DFT results

We ran DFT (LDA) on Mo2NbGe6 (C222) and found that its volume is 15.0 Å³/atom.
We ran DFT (r2SCAN) on alpha-cobalt and found that its volume is 10.6 Å³/atom. In experiments on it, the volume is 11.07 Å³/atom (diffraction).
When Zr4H5 (P-42m) is calculated with DFT-PBE, the volume is 11.8 Å³/atom.
When ThCN (C2/m) (-1% biaxial strain in the (100) plane) is calculated with SevenNet-l3i5 (machine-learned potential), the volume is 16.8 Å³/atom.
When GeBiSbSe4 (I-4m2) is calculated with DFT (LDA), the volume is 25.5 Å³/atom.
When CsCl-type ruthenium monosilicide (Pm-3m) is calculated with DFT-PBEsol, the volume is 12.3 Å³/atom.
When ordered Hf0.25Zr0.5Ti0.25Se2 (R3m) (at 6 GPa) is calculated with revTPSS, the volume is 19.7 Å³/atom.
When Zn3SeTe2 (P3m1) is calculated with DFT-PBEsol, the volume is 26.1 Å³/atom.
When ordered Zr0.5Ti0.5 (Pm-3m) (at 15 GPa) is calculated with DFT-PBE, the volume is 17.6 Å³/atom.
We ran PET-OMAD-S (machine-learned potential) on BaZrAl4Ge4 (P2/m) and found that its volume is 21.2 Å³/atom.
When cadmium metavanadate (Fm-3m) (at 20 GPa) is calculated with MACE-MPA-0 (machine-learned potential), the volume is 10.8 Å³/atom. As measured, CdV2O6 (C2/m) at ambient pressure has a volume of 12.01 Å³/atom (diffraction).
When α-thallium is calculated with PET-OMat-S (machine-learned potential), the volume is 31.5 Å³/atom. Measurements on Tl (P63/mmc) find a volume of 28.04 Å³/atom (5 K, diffraction).
When orthorhombic barium chloride is calculated with r2SCAN+D3(BJ), the volume is 29.1 Å³/atom. Experiment gives it a volume of 29.24 Å³/atom (diffraction).
When shandite Ni3Sn2S2 (at 20 GPa) is calculated with MACE-MPA-0 (machine-learned potential), the volume is 14.0 Å³/atom. Experiment gives Ni3Sn2S2 (R-3m) at ambient pressure a volume of 16.25 Å³/atom (diffraction).
When PtPdSi2 (Pmn21) (-1% uniaxial strain along [100]) is calculated with PET-MAD-S 1.6 (machine-learned potential), the volume is 14.9 Å³/atom.
When TiMoAl6 (C2/m) is calculated with DFT-PBEsol, the volume is 15.1 Å³/atom.